Computed values

compound & symmetry & method & average volume per atom [Å³ per atom] & experiment \\
\hline
SrCa3Si8 & C222 & DFT (r2SCAN) & 21.2 & - \\
tetragonal strontium hafnate & - & MACE-MPA-0+D3(BJ) (machine-learned potential) & 13.7 & - \\
In3Ga3Al2N8 & Pm & DFT-PBE & 12.9 & - \\
ZrS2 (zirconium disulfide) & Pnma & SevenNet-l3i5 (machine-learned potential) & 18.2 & - \\
Hf2TiMoC4 & C2/m & DFT-PBEsol & 11.0 & - \\
zinc-blende GaSb & F-43m & PBE+D4 & 28.9 & - \\
O3-NaRhO2 & R-3m & SevenNet-0+D3(BJ) (machine-learned potential) & 11.0 & volume 10.75 Å³/atom (diffraction) \\
Li2ScTaS4 & P2/m & DFT-PBE & 16.9 & - \\